{"formula": "LiGaS2", "sg": "#33", "xc": "HSE06+D3", "unit cell dimension a [Å]": 6.462, "lattice constant b [Å]": 7.726, "cell parameter along the c axis [Å]": 6.136, "measured": "a = 6.513, b = 7.863, c = 6.218 Å (orthorhombic Pna21, single crystal, X-ray diffraction, on the paper's own axes)"}
{"formula": "Cs2CuCl4", "sg": "#62", "xc": "optB86b-vdW", "unit cell dimension a [Å]": 9.707, "lattice constant b [Å]": 7.495, "cell parameter along the c axis [Å]": 12.215, "measured": "a = 9.76, b = 7.609, c = 12.397 Å (diffraction, on the paper's own axes)"}
{"formula": "β-KBH4", "xc": "r2SCAN+D3", "unit cell dimension a [Å]": 4.627, "cell parameter along the c axis [Å]": 6.489, "measured": "a = 4.684, c = 6.571 Å (diffraction)"}
{"formula": "GdIn3", "sg": "Pm-3m", "xc": "PBEsol", "unit cell dimension a [Å]": 4.579, "measured": "a = 4.607 Å (single crystal, 295 K, X-ray diffraction)"}
{"formula": "Hg3AsS4Br", "sg": "#186", "xc": "B3LYP", "remark": "it relaxed far from the starting structure", "unit cell dimension a [Å]": 7.640, "cell parameter along the c axis [Å]": 11.071, "measured": "a = 7.43, c = 9.364 Å (hexagonal)"}
{"formula": "DyCuGe", "sg": "P63mc", "xc": "optB86b-vdW", "unit cell dimension a [Å]": 4.235, "cell parameter along the c axis [Å]": 7.155, "measured": "a = 4.231, c = 7.179 Å (polycrystal, 300 K, powder XRD)"}
{"formula": "Ca2CuO3", "sg": "#71", "xc": "LDA", "unit cell dimension a [Å]": 3.181, "lattice constant b [Å]": 3.727, "cell parameter along the c axis [Å]": 11.866, "measured": "a = 3.259, b = 3.779, c = 12.239 Å (diffraction, on the paper's own axes)"}
{"formula": "Heusler Ni2HfAl", "sg": "Fm-3m", "xc": "rVV10", "unit cell dimension a [Å]": 6.115, "measured": "a = 6.081 Å (Cu2MnAl type)"}
{"formula": "corundum-type Mg4Ta2O9", "sg": "P-3c1", "xc": "PBE0", "unit cell dimension a [Å]": 5.156, "cell parameter along the c axis [Å]": 14.028, "measured": "a = 5.165, c = 14.046 Å (diffraction)"}
{"formula": "rhombohedral CrBr3", "xc": "revTPSS", "remark": "it relaxed far from the starting structure", "unit cell dimension a [Å]": 6.374, "cell parameter along the c axis [Å]": 23.561, "measured": "a = 6.29, c = 18.3 Å (DO5)"}
{"formula": "YNiSi3", "sg": "#65", "xc": "rev-vdW-DF2", "unit cell dimension a [Å]": 3.929, "lattice constant b [Å]": 20.965, "cell parameter along the c axis [Å]": 3.948, "measured": "a = 3.93, b = 21.021, c = 3.96 Å (single crystal, single-crystal X-ray diffraction, on the paper's own axes)"}
{"formula": "Heusler Rh2CuSn", "xc": "HSEsol", "unit cell dimension a [Å]": 6.089, "measured": "a = 6.146 Å (Heusler)"}
{"formula": "NaCl-type BaO", "xc": "vdW-DF-cx", "unit cell dimension a [Å]": 5.499, "measured": "a = 5.523 Å (face-centred cubic)"}
{"formula": "L12-ordered Mn3Ir", "xc": "PBE", "unit cell dimension a [Å]": 3.687, "measured": "a = 3.794 Å (γ', ordered Cu3Au type)"}
{"formula": "AlB2-type TbB2", "xc": "LDA", "unit cell dimension a [Å]": 3.242, "cell parameter along the c axis [Å]": 3.842, "measured": "a = 3.29, c = 3.878 Å (AlB2 type)"}
{"formula": "cubic perovskite CsCaCl3", "xc": "r2SCAN+D3", "unit cell dimension a [Å]": 5.377, "measured": "a = 5.396 Å (perovskite)"}